Compound & Space group & Case & Method & Remark & Result & experimental value \\
\hline
paraelectric LiO$_3$Ta & - & under biaxial strain of +4.5% in the (0001) plane & PET-OMat-S+D3(BJ) (machine-learned potential) & - & total energy per atom referenced to zero strain 33.52 meV per atom; average in-plane normal stress (+ tensile, − compressive) 10.31 GPa & - \\
MoP & P-6m2 & under biaxial strain of -2% in the (10-10) plane & vdW-DF-cx & - & mean density of states in a window of roughly ±0.2 eV centred on E$_F$ 0.394 states/eV per atom; average electron speed at the Fermi level 6.169 10⁵ m/s; total energy per atom referenced to zero strain 16.97 meV per atom; average in-plane normal stress (+ tensile, − compressive) -9.624 GPa & - \\
SSeZr & P3m1 & +2.4% uniaxial strain parallel to [11-20] & PBE+D3(BJ) & - & a 3.695 Å; unit cell dimension c 5.861 Å; density 4.779 g/cm³; avg. NN distance r$_{NN}$ 2.593 Å; minimum distance from Zr to its nearest neighbors 2.549 Å; d$_{max}$ from Zr to its first coordination shell 2.708 Å & - \\
Br$_6$K$_2$Se & Fm-3m & - & LDA & - & a 10.09 Å; density 4.112 g/cm³; avg. NN distance r$_{NN}$ 2.773 Å; minimum distance from Se to its nearest neighbors 2.545 Å; d$_{max}$ from Se to its first coordination shell 2.545 Å & a = 10.38 Å (K2PtCl6 type (J1_1)) \\
MoSSe & - & freestanding sheet, +3% in-plane biaxial strain & GFN1-xTB (tight binding) & - & softest optical mode frequency at q = 0 (negative if unstable) 165.8 1/cm & - \\
Ge4S5Te2Se & - & sheet & PBEsol & doubtful & work function 5.20 eV & - \\
AlInO$_6$Zn$_3$ & R3m & -1.2% uniaxial strain parallel to [1-100] & PET-OMat-S (machine-learned potential) & - & total energy per atom referenced to zero strain 0.779 meV per atom; uniaxial stress (+ tensile, − compressive) -1.736 GPa & - \\
SnSi3O8 & Cmmm & - & HSE06@PBE & - & computed E$_g$ 5.04 eV & - \\
Al$_5$Nb & P6$_3$22 & - & AM05 & doubtful: the average over energy may be far from the value at the Fermi level itself, and can even change the other way & mean density of states in a window of roughly ±0.4 eV centred on E$_F$ 0.500 states/eV per atom & - \\
SSeTa & - & freestanding sheet & PBEsol & doubtful & work function 5.01 eV & - \\
S$_3$W & P-42$_1$m & pressurized to 0.5 GPa & PBE+D3(BJ) & - & ΔV/V$_0$ -4.305 % & - \\
BiClCuN & R3m & - & LDA & doubtful: the gap is so narrow that the bands may be crossed or inverted & computed E$_g$ 0.12 eV & - \\
HfZrO4 & P-4m2 & -3% uniaxial strain along [001] & HSE06@PBE & - & computed E$_g$ 5.97 eV & - \\
zinc blende AsGa & - & under biaxial strain of -1.5% in the (110) plane & PBEsol+D3(BJ) & - & total energy per atom referenced to zero strain 5.399 meV per atom; average in-plane normal stress (+ tensile, − compressive) -2.502 GPa & - \\
CaCdSSe & Pmm2 & - & revPBE & - & B$_0$ 38 GPa & - \\
CdO$_4$OsSr & I4mm & - & PBEsol & - & density 8.190 g/cm³; avg. NN distance r$_{NN}$ 2.066 Å; a 3.790 Å; unit cell dimension c 12.82 Å; Cd-site bond distance averaged over the first neighbor shell 2.225 Å & - \\
B$_2$FeNi & P2$_1$/m & - & PBEsol & - & a 3.921 Å; lattice constant b 3.017 Å; unit cell dimension c 5.193 Å; density 7.364 g/cm³; avg. NN distance r$_{NN}$ 1.944 Å; angle between the a and c axes of the conventional cell 91.66 deg & - \\
AlGa$_7$P$_8$ & P-4m2 & - & PBEsol & - & volume 20.2 A^3/atom & - \\
ordered CsIn$_{0.5}$Al$_{0.5}$Cl$_3$ & No. 225 & - & PBEsol & - & volume 29.8 A^3/atom & - \\
body-centered cubic Nb & - & under biaxial strain of -1.5% in the (001) plane & PBEsol & - & mean density of states in a window of roughly ±0.2 eV centred on E$_F$ 1.449 states/eV per atom; average electron speed at the Fermi level 5.780 10⁵ m/s; total energy per atom referenced to zero strain 6.715 meV per atom; average in-plane normal stress (+ tensile, − compressive) -4.205 GPa & - \\
BaS & Fm-3m & lattice parameters set to PbS values & PBEsol & - & birefringence (n$_e$ − n$_o$) 0.000 & - \\
GdOPZn & R-3m & +0.5% uniaxial strain parallel to [1-100] & PBEsol & - & magnetic moment 1.75 μB/atom & - \\
HfSe$_4$V & Pc & - & r²SCAN & - & mean density of states in a window of roughly ±0.4 eV centred on E$_F$ 0.380 states/eV per atom; spin polarization near E$_F$ 71.55 %; largest single-site spin moment (m$_{max}$) 1.691 Bohr magnetons & - \\
MoSe$_4$W & P-3m1 & +1.2% uniaxial strain parallel to [11-20] & HSE06@PBE & - & computed E$_g$ 1.18 eV & Mo0.5W0.5Se2 (monolayer, P63/mmc): optical gap 1.57 eV (monolayer, 300 K, photoluminescence) \\
B1 AlN & - & +1% uniaxial strain parallel to [111] & PBEsol+D3 & without LO-TO splitting & top zone-centre optical mode 479 1/cm & AlN (F-43m): highest zone-centre phonon 646 cm⁻¹ (film, infrared spectroscopic ellipsometry) \\
C$_4$Hf$_2$NbTi & C2/m & under biaxial strain of +0.8% in the (100) plane & PET-OMat-S (machine-learned potential) & - & total energy per atom referenced to zero strain 2.316 meV per atom; average in-plane normal stress (+ tensile, − compressive) 3.913 GPa & - \\
F$_6$KNa$_2$V & Fm-3m & - & r²SCAN & - & mean density of states in a window of roughly ±0.2 eV centred on E$_F$ 0.754 states/eV per atom; spin polarization near E$_F$ 100 %; largest single-site spin moment (m$_{max}$) 1.834 Bohr magnetons & - \\
CuIn & Pm-3m & - & PBE & - & density 8.281 g/cm³; avg. NN distance r$_{NN}$ 2.853 Å; a 3.295 Å; minimum distance from Cu to any other atom 2.853 Å & - \\
Br$_3$RbSn & Pm-3m & pressurized to 2 GPa & PW91 & - & volume 36.8 A^3/atom & - \\
Ca$_2$O$_9$SrTi$_3$ & Amm2 & -4.5% uniaxial strain parallel to [100] & PBEsol & - & d$_{max}$ from Ca to its first coordination shell 2.960 Å; mean lateral strain ε$_{lat}$ 2.030 % & - \\
Mg$_2$O$_3$Zn & C2/m & - & PBE & - & a 5.245 Å; lattice constant b 9.078 Å; unit cell dimension c 5.235 Å; density 4.581 g/cm³; avg. NN distance r$_{NN}$ 2.123 Å; angle between the a and c axes of the conventional cell 109.6 deg & - \\
Li4CuAsF3 & P6/mmm & +2.25% uniaxial strain along [0001], other dimensions held & PBEsol & - & avg. NN distance r$_{NN}$ 2.002 Å; minimum distance from Li to its nearest neighbors 1.856 Å; d$_{max}$ from Li to its first coordination shell 1.856 Å & - \\